PBE run on BiSbSe3 (No. 62), (1 0 0) surface, 11.6 Å thick film finished: CBM depth below vacuum = 4.37 eV
RPBE run on zinc-blende InBi, (1 1 0) surface, 9.7 Å thick film (remark: doubtful: it includes the strain energy of another functional's geometry) finished: surface energy per unit area = 0.17 J/m^2
r²SCAN+rVV10 run on Pt4SSe7 (Pm) finished: a = 5.285 angstrom, b = 7.418 angstrom, cell parameter along the c axis = 6.425 angstrom, lattice angle β of the conventional cell = 90.04 °
PBE0 run on ordered W0.5Mo0.5S2, V_{S}^× center (next to 2 Mo and 1 W) in a sheet, 36-atom simulation cell finished: ionization energy = 6.51 eV
HSE06@PBE run on ZrSn3S8 (R-3m), Se substituting for S (next to 3 Sn), 1 in 16 finished: calculated widest band gap in the vicinity of the Fermi level = 1.396 eV, calculated E_LUMO − E_HOMO = 1.396 eV
rVV10 run on CdI2-type MgI2 (P-3m1), sheet, 2 layers finished: ionization energy = 6.47 eV
BLYP run on fcc Rh, (3 1 1) surface, 6.8 Å thick film finished: electronic DOS in a window of about ±0.2 eV centered on the Fermi energy = 1.978 states/eV per atom
PBEsol run on rock-salt TiN (No. 225) finished: volume per atom = 9.3 Å^3/atom; vs measured: volume = 9.49 Å³/atom (diffraction)
PBE+D3(BJ) run on BiSb3Se2Te4 (No. 8), 2D slab, layer number N = 1 finished: energy of cleavage = 0.44 J/m^2
PBEsol run on ordered Si0.5Sn0.5 (No. 44), Bi_{Sn} center (site 3 of 3), 16.7% Bi doping, -1.2% biaxial strain in the (001) plane finished: calculated E_LUMO − E_HOMO = 0.000 eV
r2SCAN run on GeSi5 (No. 8) finished: a = 10.79 angstrom, b = 3.855 angstrom, cell parameter along the c axis = 12.72 angstrom
PBEsol run on CaAlAs (P3m1) finished: electronic DOS in a window of about ±0.2 eV centered on the Fermi energy = 0.108 states/eV per atom, Hill-averaged shear modulus G_H = 27.61 GPa, Hill-averaged Young's modulus = 69.70 GPa, elastic tensor component C11 = 103.4 GPa, elastic tensor component C12 = 35.55 GPa, elastic tensor component C13 = 31.37 GPa
PBEsol run on VMoB4 (No. 47) finished: a = 3.023 angstrom, b = 3.093 angstrom, cell parameter along the c axis = 5.242 angstrom
RPBE run on LaYAl2O6 (No. 155), Zr_{Y} center, 1 in every 4 substituted finished: net magnetic moment of the simulation cell (spin only) = 1 μ_B, largest atomic spin magnetic moment = 0.679 μ_B
HSE06+D3(BJ) run on PbZnO2 (No. 11), (0 1 0) surface, 5.5 Å thick film finished: CBM depth below vacuum = 2.17 eV
PBE run on Ta3HfTi4Si8 (No. 25) finished: average distance from Hf to its 12 nearest neighbors = 2.942 angstrom
HSE06 run on GeSc2SeTe3 (No. 44), (0 1 0) surface, 5.8 Å thick film finished: calculated bandgap = 1.15 eV
PBE+D3(BJ) run on BiSb3Te6 (No. 8), 2D slab, layer number N = 1 finished: energy of cleavage = 0.46 J/m^2
PBE run on ordered Ga0.5Al0.5As (No. 26) finished: a = 4.061 angstrom, b = 7.018 angstrom, cell parameter along the c axis = 6.674 angstrom
vdW-DF2 run on Cu3Au-type PdAu3, (1 1 1) surface, 9.5 Å thick film (remark: doubtful) finished: electronic DOS in a window of about ±0.2 eV centered on the Fermi energy = 0.395 states/eV per atom
RPBE run on monoclinic ZrO2 (P21/c), (010) surface, 10.5 Å film finished: ionization energy = 3.26 eV
WC run on TaW3Si8 (No. 69), Ga_{Si} center (next to 5 Si and 5 W), 1 in every 16 substituted (remark: doubtful: it includes the strain energy of another functional's geometry) finished: ΔE_sub = 0.73 eV
PBE run on α-quartz GeO2 (No. 152), (0001) surface, 9.4 Å thick film finished: CBM depth below vacuum = 4.91 eV
rSCAN run on SnSiC2 (P3m1), neutral Sn-on-Si antisite (site 3 of 3), 36-atom cell, from the pure elements (remark: doubtful: it includes the strain energy of another functional's geometry) finished: E_f = 1.41 eV